DFT results

| compound | symmetry | case | theory | mean atomic volume [Å^3/atom] | lab value |
|---|---|---|---|---|---|
| trigonal Zn₆S₃Se₂Te | P3m1, #156 | - | r2SCAN+rVV10 | 22 | - |
| MgAgP | P4/nmm | - | HSE | 18 | - |
| monoclinic In₅P₄Sb | Cm, #8 | +2% uniaxial deformation along [100] | Hartree-Fock | 29 | - |
| rhombohedral Zr₃ON | R-3, #148 | - | r²SCAN | 14 | - |
| Mg3Sc2Os | P4/mmm | - | GGA-PBEsol | 21 | - |
| tetragonal Ag₂Cu₂BiSb | P-4m2, #115 | - | HSE | 21 | - |
| tetragonal Ta₂WMo | P4/mmm, #123 | - | GGA-PBEsol | 16 | - |
| 4H-SnS₂ | - | -1% (0001) biaxial strain | rev-vdW-DF2 | 23 | - |
| tetragonal La₂Sc₄In₃Ga₃ | I4/mmm, #139 | - | r2SCAN+SOC | 23 | - |
| trigonal Sc₂AuCuGe₂ | P3m1, #156 | - | r²SCAN | 18 | - |
| InHS | P-1 | - | rVV10 | 23 | - |
| A15 Ti₃Ir | - | - | r2SCAN+SOC | 16 | volume 15.64 Å³/atom (diffraction) |
| BI3 | P63/m | at 6 GPa | PET-OMat-S+D3(BJ) (machine-learned potential) | 28 | BI3 (P63/m) at ambient pressure: volume 38.96 Å³/atom (diffraction) |
| TiVRhPt | Pmmm | - | GGA-PBEsol | 14 | - |
| monoclinic Y₂Zn₃Al | Cm, #8 | - | r2SCAN+SOC | 20 | - |
| Te2Se | R3m | -1% biaxial strain in the (0001) plane | LDA | 29 | - |